Simulation summary

[r2SCAN] θ-Ni2Si (P63/mmc): G = 68 GPa, E = 185 GPa [experimental value: Ni2Si (Pnma): Young's modulus = 160.88 GPa]
[r²SCAN+rVV10] orthorhombic CuSiO3 (Pmma): G = 30 GPa, E = 78 GPa
[r2SCAN] tetragonal GdPd2PtB (P4mm): G = 50 GPa, E = 136 GPa
[r2SCAN] orthorhombic VPd2 (Immm), spin polarization neglected: G = 81 GPa, E = 215 GPa
[r2SCAN] tetragonal FeCo2Be (P4/mmm): G = 113 GPa, E = 281 GPa
[r²SCAN+U] orthorhombic Co5O8 (Cmc21): G = 92.4 GPa, E = 240 GPa
[r2SCAN] monoclinic Mg3Hf2Ta2S8 (Cm): G = 73 GPa, E = 178 GPa
[PBE] hexagonal WPt3 (P63/mmc): G = 104.7 GPa, E = 279 GPa
[PBE] NaCeSe2 (R-3m): G = 20 GPa, E = 50 GPa
[PBE] hexagonal HoAu3 (P63/mmc): G = 22.5 GPa, E = 63 GPa
[r²SCAN+rVV10] tetragonal BiPtI (P42/mmc): G = 13 GPa, E = 34 GPa
[r2SCAN] hexagonal LiGdSn (P-62m): G = 36 GPa, E = 89 GPa
[r2SCAN] tetragonal YNiGa3Ge (I4mm): G = 43 GPa, E = 112 GPa
[r²SCAN+rVV10] Tl2Zr(BO3)2 (P63): G = 21 GPa, E = 53 GPa
[r2SCAN] tetragonal RhPdCd2H (P4/mmm): G = 38 GPa, E = 104 GPa
[r2SCAN] RbAu2 (P6/mmm): G = 12 GPa, E = 33 GPa
[r2SCAN] Pa2TcCu (Fm-3m): G = 12 GPa, E = 34 GPa
[r2SCAN] tetragonal ThNiAl2Si (I4mm): G = 69 GPa, E = 173 GPa
[r2SCAN] trigonal CoBe3 (P3m1): G = 145.9 GPa, E = 333 GPa
[r2SCAN] tetragonal ZrBe2Si2 (P4/mmm), spin polarization neglected: G = 48 GPa, E = 128 GPa
[r2SCAN] cubic NiBe (Pm-3m), spin polarization neglected: G = 71 GPa, E = 190 GPa [experimental value: NiBe (Pm-3m): Young's modulus = 186 GPa]
[r2SCAN] orthorhombic GdRu2B2 (Fddd): G = 59 GPa, E = 160 GPa
[PBE] hexagonal Ti2TaB6 (P6/mmm): G = 242.9 GPa, E = 560 GPa
[r2SCAN] orthorhombic YNiSn (Pnma): G = 47 GPa, E = 122 GPa
[r2SCAN] tetragonal Th2Zn (I4/mcm): G = 32 GPa, E = 82 GPa
[r2SCAN] orthorhombic NbMo2Co2B5 (Cmcm): G = 160 GPa, E = 405 GPa
[r2SCAN] orthorhombic Gd2Ni2In (Cmmm): G = 35 GPa, E = 92 GPa
[r2SCAN] rock-salt InP (Fm-3m): G = 42 GPa, E = 109 GPa [experimental value: InP (F-43m): shear modulus = 34 GPa, Young's modulus = 86 GPa]
[PBE] hexagonal Ni6Ge2Si (P-62m): G = 38.1 GPa, E = 106 GPa
[r2SCAN] hexagonal Nb3Mo4N5 (P-6m2): G = 154.8 GPa, E = 401 GPa
[PBE] layered Li2MnO3 (C2/m): G = 76 GPa, E = 186 GPa
[r2SCAN] rhombohedral TaRe2B6 (R-3m): G = 265.1 GPa, E = 627 GPa